Computed values

Within HSE06, PbCsSbBr6 (space group P312) is found to have a calculated E_g (direct) of 3.503 eV.
Within r2SCAN, InCdPSe (space group R3m) (remark: doubtful: two programs disagree under PBEsol) is found to have a lattice thermal conductivity in the c direction at 300 K of 10.63 W/m-K.
Within PET-OMat-S (machine-learned potential), Pt2La2SbP (space group P3m1) is found to have a formation energy from the elements of -1.2 eV/atom.
In experiments on W2C (P-3m1), the formation enthalpy is -26.4 kJ/mol (298 K). tungsten hemicarbide (W2C) (space group I4/mcm) was studied in TM, where its formation energy from the elements equals 0.3 eV/atom.
Within optB86b-vdW, hexagonal close-packed platinum is found to have a ⟨v_F⟩ of 3.444 10⁵ m/s.
Tl2ZnSiSe4 (space group I-42m) was studied in r2SCAN, where its harmonic average of the effective mass of holes over crystal directions equals 0.624 m_0.
Within LDA, PtIr2 (space group Immm) is found to have a calculated bandgap of 0.0 eV.
ZnAgNi2 (space group P4/mmm) was studied in MACE-MPA-0 (machine-learned potential) (remark: doubtful: it relaxed to a cell whose proportions differ from the given one's by over 8%), where its formation energy from the elements equals 0.0 eV/atom.
VTaCSe2 (space group P3m1) was studied in rVV10, where its wavenumber of the lowest-lying optical phonon at the Brillouin zone centre (negative if imaginary) equals 100.1 cm⁻¹.
Al3AgNi2 (space group P4/mmm) was studied in PBEsol, where its calculated bandgap equals 0.0 eV.
MoTa4 (space group I4/m) was studied in PBEsol, where its electron-phonon resistivity at 300 K equals 16 uOhm cm.
Within r2SCAN, SnPb2Se2Te (space group P-3m1) (biaxial ε_∥ = +1.5%, (10-10) plane) is found to have a V/N of 31 A^3/atom.
Experimentally, unstrained SrCO3 (Pnma) has a volume of 12.84 Å³/atom (diffraction). Within MACE-MPA-0 (machine-learned potential), strontium carbonate (SrCO3) (space group R3m) (biaxial ε_∥ = -2.25%, (11-20) plane) is found to have a V/N of 13 A^3/atom.
CdZn3W4O16 (space group P2) was studied in PBEsol (remark: without LO-TO splitting), where its ω_max(Γ) equals 879 cm⁻¹.
Within PET-OMat-S (machine-learned potential), Mg6Ca2SrSb6 (space group P-31m) is found to have an isotropic average of the lattice thermal conductivity tensor at 300 K of 3.768 W/m-K, a 300 K lattice thermal conductivity (LTC) transverse to the c axis of 3.901 W/m-K, a lattice thermal conductivity in the c direction at 300 K of 3.502 W/m-K and a κ_l,avg (300 K, no isotope scattering) of 3.803 W/m-K.
Within MS1, GeSSe (space group Cc) is found to have a V/N of 27 A^3/atom.